CdPb3SeTe3 (space group Cm, monoclinic) | GFN1-xTB (tight binding) (remark: without LO-TO splitting) | highest optical phonon frequency at Γ: 159 cm⁻¹
Ag2KPSe4 (space group I222, orthorhombic) | DFT-PBEsol (remark: without LO-TO splitting) | highest optical phonon frequency at Γ: 405 cm⁻¹
CoRuW (space group P63/mmc, hexagonal) | PET-OMat-S (machine-learned potential) (remark: without LO-TO splitting) | highest optical phonon frequency at Γ: 265 cm⁻¹
wurtzite ZnS (space group P63mc, hexagonal) | Stillinger-Weber (force field) (remark: without LO-TO splitting) | highest optical phonon frequency at Γ: 473 cm⁻¹ [experiment: ZnS (F-43m): highest zone-centre phonon 277 cm⁻¹ (Raman scattering at room temperature)]
V5Ti (space group Cmmm, orthorhombic) | DFT-r2SCAN (remark: without LO-TO splitting) | highest optical phonon frequency at Γ: 271 cm⁻¹
Ir4La2Mg3Ca (space group C222, orthorhombic) | MACE-MPA-0 (machine-learned potential) (remark: without LO-TO splitting) | highest optical phonon frequency at Γ: 319 cm⁻¹
InAuSb (space group F-43m) | DFT (LDA) (remark: without LO-TO splitting) | highest optical phonon frequency at Γ: 114 cm⁻¹
MgGaCuPt (space group F-43m, cubic) | DFT-PBEsol (remark: without LO-TO splitting) | highest optical phonon frequency at Γ: 297 cm⁻¹
GaZn3Pd2Sc3 (space group P-6, hexagonal) | MACE-MPA-0 (machine-learned potential) (remark: without LO-TO splitting) | highest optical phonon frequency at Γ: 203 cm⁻¹
Pt2Co3Si5 (space group P4/mmm, tetragonal) | PET-OMat-S (machine-learned potential) (remark: without LO-TO splitting) | highest optical phonon frequency at Γ: 376 cm⁻¹
Ir2Ta (space group Cmmm, orthorhombic) | PET-OMat-S (machine-learned potential) (remark: without LO-TO splitting) | highest optical phonon frequency at Γ: 196 cm⁻¹
Hf4Ga3Al (space group Pmm2) | PET-OMat-S (machine-learned potential) (remark: without LO-TO splitting) | highest optical phonon frequency at Γ: 365 cm⁻¹
Mo3GaC2 (space group P63/mmc) | SevenNet-0 (machine-learned potential) (remark: without LO-TO splitting) | highest optical phonon frequency at Γ: 595 cm⁻¹
RuRhNiCu (space group Cmm2) | PET-OMat-S (machine-learned potential) (remark: without LO-TO splitting) | highest optical phonon frequency at Γ: 255 cm⁻¹
Bi2MgO6 (space group P-421m, tetragonal) | MACE-MPA-0 (machine-learned potential) (remark: without LO-TO splitting) | highest optical phonon frequency at Γ: 586 cm⁻¹
CoTi2Sb (space group P21/m, monoclinic) | DFT-PBEsol (remark: without LO-TO splitting) | highest optical phonon frequency at Γ: 277 cm⁻¹
Mo3TaO8 (space group R-3, rhombohedral) | SevenNet-0 (machine-learned potential) (remark: without LO-TO splitting) | highest optical phonon frequency at Γ: 639 cm⁻¹
Cr5CuSe8 (space group F-43m, cubic) | MACE-MPA-0 (machine-learned potential) (remark: without LO-TO splitting) | highest optical phonon frequency at Γ: 254 cm⁻¹
Cr8WTaHf2 (space group P-4m2, tetragonal) | DFT-PBEsol (remark: without LO-TO splitting) | highest optical phonon frequency at Γ: 409 cm⁻¹
Fe3Ta2Hf (space group P4/mmm, tetragonal) | DFT (LDA) (remark: without LO-TO splitting) | highest optical phonon frequency at Γ: 211 cm⁻¹
C4H5N3Se5 (space group P-1, triclinic) | HSE06+D3(BJ) (remark: without LO-TO splitting) | highest optical phonon frequency at Γ: 3537 cm⁻¹
AgMn2Hf3 (space group P4/mmm, tetragonal) | DFT (LDA) (remark: without LO-TO splitting) | highest optical phonon frequency at Γ: 245 cm⁻¹
Al4GaPSb4 (space group R3m, rhombohedral) | MACE-MPA-0 (machine-learned potential) (remark: without LO-TO splitting) | highest optical phonon frequency at Γ: 384 cm⁻¹
BiK2SbO4 (space group C2, monoclinic) | MACE-MPA-0+D3(BJ) (machine-learned potential) (remark: without LO-TO splitting) | highest optical phonon frequency at Γ: 566 cm⁻¹